Simulation summary

Be4IrIn in F-43m by MS2 -> atomic volume 10.6 Å3/atom
MoP₄TaW₂ in C2, #5 by PBEsol+DMFT -> calculated energy gap 0.00 eV
BaMgSe₄Zr in P4/nbm, #125 by DFT (r2SCAN) -> calculated lowest direct band-gap energy E_dir 2.759 eV
Co₂Si₂W in Fmmm, #69 by hybrid DFT (HSE06) -> atomic volume 12.0 Å3/atom
Ca₂Cu₄SeTe₃ in Cm, #8 by DFT-LDA -> atomic volume 21.5 Å3/atom
RuRhPt4Al6 in I4/mmm by PET-OMat-S (machine-learned potential) -> lowest optical phonon frequency at Γ (imaginary shown as negative) 55.03 cm⁻¹
HgZn4Te5 in R3m, at 0.5 GPa by hybrid DFT (HSE06) -> lowest optical phonon frequency at Γ (imaginary shown as negative) 22.92 cm⁻¹
BeO in P42/mnm, -0.5% uniaxial strain along [001] by r2SCAN-L -> atomic volume 7.1 Å3/atom [expt.: unstrained BeO (P42/mnm): volume = 6.97 Å³/atom (diffraction)]
HfZrO4 in Cmmm, +0.5% biaxial strain in the (100) plane by PBE0 -> calculated energy gap 6.01 eV
N₅Nb₂Ta₂V in P3m1, #156 by DFT (PBEsol) -> enthalpy of formation -1.31 eV per atom
Al₃GaIn₃P₇ in R3m, #160 by hybrid DFT (HSE06) -> calculated energy gap 1.85 eV
F₂LaLu₃N₂Se₂ in Cm, #8, ε_biax = +1% in the (010) plane by DFT (PBEsol) -> static dielectric constant 15.6
10H-ZnS in P63mc, -0.75% biaxial strain in the (11-20) plane by Stillinger-Weber (force field) -> atomic volume 19.6 Å3/atom [expt.: unstrained ZnS (10-layer polytype, P63mc): volume = 19.76 Å³/atom (diffraction)]
NbO₄Sr₂ in I4/mmm, #139, 5 GPa by DFT (r2SCAN) -> lowest optical phonon frequency at Γ (imaginary shown as negative) 105.4 cm⁻¹
Zr2TiAu in P4/mmm, -0.8% biaxial strain in the (100) plane by DFT (r2SCAN) -> atomic volume 19.9 Å3/atom
BBa₂O₆Ru in Fm3̄m, #225 by hybrid DFT (HSE06) (remark: not the ground state) -> lowest optical phonon frequency at Γ (imaginary shown as negative) -732.6 cm⁻¹
BrC₂NO in P1̄, #2, 4.5 GPa by rVV10 -> atomic volume 14.6 Å3/atom
Ga₂S₄Sb in I4/m, #87, ε_biax = +1.6% in the (001) plane by LAK (remark: doubtful: a missing or small moment may come from starting with too little spin, or none) -> calculated energy gap 0.00 eV
Bi₂GeSeTe₃ in R3m, #160 by rVV10 (remark: without LO-TO splitting) -> maximum zone-center phonon frequency (no LO-TO splitting) 166 cm⁻¹
Li2InGaSe4 in I-4 by MACE-MPA-0 (machine-learned potential) -> atomic volume 25.6 Å3/atom
SnZr3 in I4/mmm by MS-B86bl -> atomic volume 22.4 Å3/atom [expt.: SnZr3 (Pm-3n): volume = 22.31 Å³/atom (diffraction)]
Rb2AuCuSe2 in C2/m, +2% uniaxial strain along [001] by DFT (PBEsol) -> static dielectric constant 8.6
Ir₅Ni in P4/mmm, #123 by LAK -> calculated energy gap 0.00 eV
wurtzite ZnTe in P63mc by SCAN+rVV10 -> atomic volume 27.8 Å3/atom [expt.: volume = 27.59 Å³/atom (diffraction)]
Cd₃STe₃Zn in Pmm2, #25, ε_[001] = -1%, uniaxial by hybrid DFT (HSE06) -> atomic volume 30.8 Å3/atom
cubic perovskite BaS₃Zr by DFT (r2SCAN) (remark: without LO-TO splitting) -> maximum zone-center phonon frequency (no LO-TO splitting) 326 cm⁻¹
Ag₂CdCl₆Pb in R3, #146 by DFT (PBEsol) (remark: doubtful) -> electron band mass 1.66 m0
AlAs₂B in P4̄m2, #115, ε_biax = -1% in the (001) plane by DFT-LDA -> calculated lowest direct band-gap energy E_dir 0.691 eV
Sc2GeO5 in Cmc21, on the lattice of Sc2SiO5 by HSE12 -> calculated energy gap 5.95 eV
MgHgSe2 in Pmn21 by AM05 (remark: without LO-TO splitting) -> maximum zone-center phonon frequency (no LO-TO splitting) 263 cm⁻¹
CdO in Fm3̄m, #225, ε_biax = +2.4% in the (001) plane by WC -> density of states within about 0.2 eV of the Fermi energy 0.175 states/eV per atom, Fermi velocity averaged over the Fermi surface 2.365 10⁵ m/s
Hg2Cd3S4Se in R3m, +2% biaxial strain in the (0001) plane by PET-OMat-S (machine-learned potential) (remark: without LO-TO splitting) -> maximum zone-center phonon frequency (no LO-TO splitting) 267 cm⁻¹